WMo2VS8 in Imm2, -2.4% biaxial strain in the (010) plane by r2SCAN+D3(BJ) → volume 17.0 Å³/atom
TiReS3Se in P3m1, on the lattice of WReS3Se by LDA → density of states within about 0.2 eV of the Fermi level 0.756 states/eV per atom, spin polarisation near the Fermi level 10.37 %, largest spin moment on one atom 0.282 μB
orthorhombic TiPtSi in No. 62 by PBE → formation energy -1.01 eV/atom
orthorhombic HgMg₂S₂Se in No. 44 by PW91 → formation energy -1.06 eV/atom
tetragonal NaAgSe in No. 129 by PBEsol → volume 21.2 Å³/atom
rocksalt CsCl, at 1 GPa by LAK (remark: without LO-TO splitting) → highest zone-center phonon frequency 129 cm-1; vs observed: CsCl (Pm-3m): highest zone-centre phonon 101 cm⁻¹ (film, far-infrared transmission)
tetragonal AuPS₄ in No. 82 by PBE → formation energy -0.03 eV/atom
orthorhombic AuPb₂Ge₂ in No. 41 by PBE → density 10.13 g/cm³, mean distance to the nearest neighbour 2.784 Å, lattice constant a 6.681 Å, lattice constant b 6.622 Å, lattice constant c 11.22 Å, mean distance from the Ge site to its 4 nearest neighbours 2.733 Å
tetragonal BeCaO₂ in No. 122 by MACE-MPA-0 (machine-learned potential) → elastic constant C11 270.2 GPa, elastic constant C12 84.49 GPa, elastic constant C13 88.96 GPa, elastic constant C33 99.70 GPa, elastic constant C44 71.31 GPa
cubic Mn₂Ta₂O₇ in No. 227, +1.6% biaxial strain in the (001) plane by SevenNet-l3i5 (machine-learned potential) (remark: not the ground state) → energy relative to the unstrained cell 5.900 meV/atom, mean in-plane stress, positive in tension 4.577 GPa
InGaO3 in R3c by PBE → lattice constant a 5.323 Å, lattice constant c 14.03 Å, density 6.730 g/cm³, mean distance to the nearest neighbour 1.998 Å
rhombohedral Al₂O₃ in No. 160, -0.75% biaxial strain in the (0001) plane by GW (G0W0@PBE) → theoretical smallest direct gap 6.877 eV; vs observed: unstrained Al2O3 (α (sapphire), R-3c): band gap 8.8 eV
HfPtS4 in P2/m, -3% uniaxial strain along [001] by revTPSS → hole mass (harmonic mean over directions) 0.498 m_e
YSi2VO8 in I-4m2 by RPBE → formation energy -2.40 eV/atom
rhombohedral Al₂PBi in No. 160, -0.75% biaxial strain in the (11-20) plane by AM05 → density of states within about 0.2 eV of the Fermi level 0.048 states/eV per atom
monoclinic ordered Zn₀.₅Cd₀.₅Bi₂O₆ in No. 6, -0.8% biaxial strain in the (100) plane by PET-OMat-S+D3(BJ) (machine-learned potential) → energy relative to the unstrained cell 0.960 meV/atom, mean in-plane stress, positive in tension -1.366 GPa